Calculated properties

We ran PBEsol on Y₂Re₄SiGeC₂ [Amm2, No. 38] and found that its mean atomic volume is 16 Å³/atom.
Measurements on unstrained CsAgO (I4/mmm) find a volume of 26.96 Å³/atom (diffraction). When CsAgO [I4/mmm, No. 139] (+0.75% uniaxial deformation along [100]) is calculated with CHGNet 0.3.0 (machine-learned potential), the mean atomic volume is 28 Å³/atom.
We ran LDA on CaHfCo₅Ni₅ [Cmm2, No. 35] and found that its mean atomic volume is 12 Å³/atom.
When InGa₂N₃ [P3m1, No. 156] is calculated with SevenNet-0 (machine-learned potential), the mean atomic volume is 13 Å³/atom.
We ran MACE-MPA-0 (machine-learned potential) on InVCSn [P3m1] (at 1 GPa) and found that its mean atomic volume is 19 Å³/atom.
When Fe₂PtPd₉ [P4/mmm, No. 123] is calculated with MACE-MPA-0 (machine-learned potential), the mean atomic volume is 15 Å³/atom.
When Na₂Li₂TeSe₃ [P3m1, No. 156] (under 1.5 GPa) is calculated with PBEsol, the mean atomic volume is 22 Å³/atom.
Experiment gives HfN (Fm-3m) a volume of 11.53 Å³/atom (diffraction). When HfN [P6₃mc, No. 186] is calculated with PBE, the mean atomic volume is 15 Å³/atom.
We ran LDA on Ga3AlAs4 [P3m1] and found that its mean atomic volume is 22 Å³/atom.
When ordered Ge₀.₈₇₅Si₀.₁₂₅ [Pmm2, No. 25] (+3% equibiaxial strain in (100)) is calculated with MS2, the mean atomic volume is 24 Å³/atom.
When ordered Ge₀.₅Si₂.₅N₄ [Pm, No. 6] (+1.6% equibiaxial strain in (010)) is calculated with MACE-MPA-0 (machine-learned potential), the mean atomic volume is 11 Å³/atom.
In experiments on SiC (R3m), the volume is 10.33 Å³/atom (diffraction). We ran PBE on B1 SiC and found that its mean atomic volume is 8 Å³/atom.
When Cd3BN3 [P4/mmm] (+2% uniaxial strain along [100]) is calculated with SevenNet-l3i5 (machine-learned potential), the mean atomic volume is 14 Å³/atom.
In experiments on Y (P63/mmc), the volume is 33.01 Å³/atom (diffraction). We ran PBE on α-Y and found that its mean atomic volume is 33 Å³/atom.
We ran MACE-MPA-0 (machine-learned potential) on KTlCr₂F₆ [Fm3̄m, No. 225] (remark: doubtful: this method may have relaxed the cell to another structure than the given one) and found that its mean atomic volume is 16 Å³/atom.
When IrCo₂ [C2/c, No. 15] is calculated with PBE, the mean atomic volume is 12 Å³/atom.
When Au₄BN₂Cl [P4/mmm, No. 123] is calculated with PET-OMat-S (machine-learned potential), the mean atomic volume is 16 Å³/atom.
In the lab, Ge (Fd-3m) shows a volume of 22.63 Å³/atom (298 K, diffraction). When hexagonal-diamond Ge [P6₃/mmc, No. 194] is calculated with PBE, the mean atomic volume is 24 Å³/atom.
When SnSi₂O₆ [C2, No. 5] (-1.2% equibiaxial strain in (100)) is calculated with rigid-ion Morse (force field), the mean atomic volume is 15 Å³/atom.
We ran PBEsol on BiTiO₃ [R3̄c, No. 167] and found that its mean atomic volume is 12 Å³/atom.
Experiment gives LaPd5 (P6/mmm) a volume of 17.97 Å³/atom (diffraction). We ran PBEsol on LaPd5 [P6/mmm] and found that its mean atomic volume is 18 Å³/atom.
When Pb₂ZrTiO₆ [Pmm2, No. 25] (+1% equibiaxial strain in (010)) is calculated with PET-OMAD-S+D3(BJ) (machine-learned potential), the mean atomic volume is 13 Å³/atom.
When Hf₂Zr₄CB₅ [P3m1, No. 156] is calculated with PET-OMat-S (machine-learned potential), the mean atomic volume is 14 Å³/atom.
Measurements on SnTe (Fm-3m) find a volume of 31.45 Å³/atom (diffraction). When rock-salt SnTe [Fm-3m] is calculated with r2SCAN, the mean atomic volume is 32 Å³/atom.
We ran PBE+D3(BJ) on ordered WS₀.₇₅Se₁.₂₅ [P3m1, No. 156] (P3m1 chemical order, 25% hetero-pairs) and found that its mean atomic volume is 19 Å³/atom.
We ran PBE on Ni₃PSn₂Cl [R3m, No. 160] (+2% uniaxial deformation along [112̄0]) and found that its mean atomic volume is 17 Å³/atom.
When ordered Sn₀.₃₇₅Si₀.₁₂₅Ge₀.₅ [P3m1, No. 156] is calculated with optB88-vdW, the mean atomic volume is 28 Å³/atom.
We ran PBE+D3(BJ) on In₄Ga₄SSe₇ [Pm, No. 6] and found that its mean atomic volume is 27 Å³/atom.
We ran PBE on Ga3BAs4 [P-43m] and found that its mean atomic volume is 21 Å³/atom.
Experimentally, unstrained InAs (F-43m) has a volume of 27.79 Å³/atom (diffraction). We ran LDA on wurtzite InAs [P63mc] (+1.2% biaxial strain in the (11-20) plane) and found that its mean atomic volume is 28 Å³/atom.
We ran PBE on Fe3AgB2 [P6422] and found that its mean atomic volume is 11 Å³/atom.
In the lab, GeSe (Pnma) shows a volume of 22.57 Å³/atom (diffraction). When rhombohedral GeSe [R3m] is calculated with PBE, the mean atomic volume is 24 Å³/atom.